## TlBaFe2Br8 [P1, No. 1]
r2SCAN+U+rVV10 results
density-of-states mass of conduction electrons: 14 m_0
effective density of states in the conduction band at 300 K: 1.4e+21 cm⁻³
E(next same-spin CB) − E(lowest CB): 0.02 eV
effective mass (holes): 20 m_0
hole density-of-states effective mass: 9.6 m_0
N_v at 300 K: 7.5e+20 cm⁻³

## CuMg2AlSe4 [I-42m, No. 121]
r2SCAN results
max. EO coefficient r_ij: 0.19 pm/V
largest product of the cubed refractive index and the Pockels coefficient: 2.47 pm/V
largest electro-optic n³r normalised to the permittivity along the field: 0.33 pm/V

## ScZn3P3 [P6_3/mmc, No. 194]
r2SCAN with spin–orbit coupling results
remark: The undoped crystal's own electrons and holes change the coefficient by 10 μV/K or more up to 10¹⁹ per cm³ at 600 K and up to 10²⁰ at 900 K, and the second set's often at heavier doping and lower temperature too. Those values hang on the gap, and on giving electrons and holes the same relaxation time. r2SCAN usually makes a gap too narrow
intrinsic σ/τ along c at 300 K: 0.0044 ×10¹⁸ per Ω m s

## Ni2IrSb6 [P-31m, No. 162]
r2SCAN results
V_zz(Ir): -4.00 ×10²¹ V/m²
EFG asymmetry (Ir): 0.00

## amorphous In17Sb13Se70
r2SCAN with HSE06's shift results
calculated E_g (Tauc): 1.449 eV
RI at 1550 nm: 2.900

## rock-salt LiF
LAK results
v_L: 7.53 km s⁻¹
transverse sound velocity v_t: 4.57 km s⁻¹
Debye temperature (Θ_D): 751 K
measured: longitudinal speed of sound 7.32 km/s, transverse speed of sound 4.29 km/s (298 K), Debye temperature 737 K (calorimetric, from T^3 law near 0 K)

## 2-MnP4 [P-1, No. 2], at the r²SCAN equilibrium geometry
G0W0 and the Wannier-Mott model, for the lowest exciton, which may be dark or indirect results
remark: estimated for the indirect exciton, with the direct one at 0.86 eV, and with the binding by the Wannier–Mott model
calculated opt. band gap: 0.75 eV
measured: MnP4 (monoclinic 8-layer (8L), C2/c): band gap 0.28 eV (single crystal, thermal gap, twice the resistivity activation energy, resistivity vs temperature)

## Sr2PdAuGa4 [Amm2, No. 38]
r2SCAN results
V_zz(Au): -13.5 ×10²¹ V/m²
EFG asymmetry (Au): 0.98

## BaZrO3 [R-3c, No. 167], La on the Ba site (LaBa), growth conditions giving the lowest defect formation energy
r2SCAN with HSE06 band edges results
remark: further charges may be stable
formation energy (charge +1, Fermi level at VBM): -3.77 eV

## Ba4Sb6O19 [I23, No. 197], Ba interstitial (Ba_i), growth conditions giving the lowest defect formation energy
r2SCAN with HSE06 band edges results
remark: further charges may be stable
defect formation energy at mid-gap: 0.23 eV

## ScRuIrSi2 [I-4m2]
r2SCAN results
magnitude of C_Q(Ru): 32.6 MHz
frequency of the uppermost Ru NQR line: 9.78 MHz
V_zz(Ir): 14.3 ×10²¹ V/m²
EFG asymmetry (Ir): 0.00
magnitude of C_Q(Ir): 282 MHz
frequency of the uppermost Ir NQR line: 141 MHz

## KLiBiF6 [P-31c, No. 163]
r2SCAN results
energy above the convex hull: 96 meV atom⁻¹
E_coh per atom: 3.72 eV per atom
density: 4.05 g/cc
formation energy with SOC: -2.550 eV per atom